Simulation summary

Task: estimate the LDA result for thortveitite-type lutetium disilicate.
Answer: formation energy -3.59 eV/atom

Task: estimate the GGA-PBEsol result for Ga2Rh3Mo (P4/mmm) (remark: without LO-TO splitting).
Answer: highest zone-center phonon frequency 242 cm-1

Task: estimate the PET-OMAD-S (machine-learned potential) result for W4Si3Ge5 (Imm2).
Answer: bulk modulus 196 GPa

Task: estimate the rVV10 result for In2GeCl2Br2 (Immm).
Answer: bulk modulus 27 GPa

Q: What does GGA-PBEsol give for GaInSTe2 (Cc)?
A: The volume is 30.4 Å³/atom.

Q: What does HSE12 give for rhombohedral lanthanum iron oxide (-3% uniaxial strain along [0001], other dimensions held)?
A: The largest spin moment on one atom is 4.221 μB.
Measurements on unstrained LaFeO3 (orthorhombic perovskite, Pnma) find an ordered moment of 4.6 μB (for Fe).

Task: estimate the r2SCAN+D3(BJ)-ATM result for SrCu2SiS4 (I-42m) (+3.6% biaxial strain in the (001) plane).
Answer: energy relative to the unstrained cell 14.59 meV/atom and mean in-plane stress, positive in tension 3.482 GPa

Task: estimate the HSE result for InAl3P3Sb (P3m1) (on the lattice of InGa3P3Sb) (remark: without LO-TO splitting).
Answer: highest zone-center phonon frequency 457 cm-1

Task: estimate the revM11 result for ordered Mg0.5Zn0.5O (P4/nmm) (+3% uniaxial strain along [100]).
Answer: computed band gap 9.85 eV
Measurements on Mg0.5Zn0.5O (alloy) find a band gap of 4.5 eV (film, metastable solid solution).

Task: estimate the PET-MAD-S 1.6 (machine-learned potential) result for ordered ZrSi0.25Ge1.75 (Cm).
Answer: transverse speed of sound in a polycrystal 3.203 km/s and elastic Debye temperature 401.7 K

Q: What does GGA-PBEsol give for FeVO3 (R3)?
A: The volume is 9.5 Å³/atom.

Task: estimate the GGA-PBEsol result for GaAl2Sb3 (C222).
Answer: transverse speed of sound in a polycrystal 2.520 km/s and elastic Debye temperature 271.2 K

Q: What does RS-DDH give for magnesium telluride (F-43m)?
A: The computed band gap is 3.62 eV.
In the lab, MgTe (F-43m) shows a band gap of 3.4 eV (zincblende, direct, low temperature).

Task: estimate the GGA-PBEsol result for PtTiSi (P63mc) (on the lattice of TiCoSi).
Answer: resistivity from phonons at 300 K (in the basal plane) 26.16 μΩ cm, resistivity from phonons at 300 K (along c) 38.02 μΩ cm, electron-phonon coupling constant λ 0.253 and electrons' mean free path at 300 K 9.655 nm

Task: estimate the GGA-PBEsol result for Zr2CS MAX phase (P63/mmc) (-1.5% biaxial strain in the (10-10) plane).
Answer: density of states within about 0.2 eV of the Fermi level 0.199 states/eV per atom, energy relative to the unstrained cell 8.057 meV/atom and mean in-plane stress, positive in tension -5.779 GPa

Task: estimate the GGA-PBEsol result for magnesium fluorotitanate (Fm-3m).
Answer: bulk modulus 81 GPa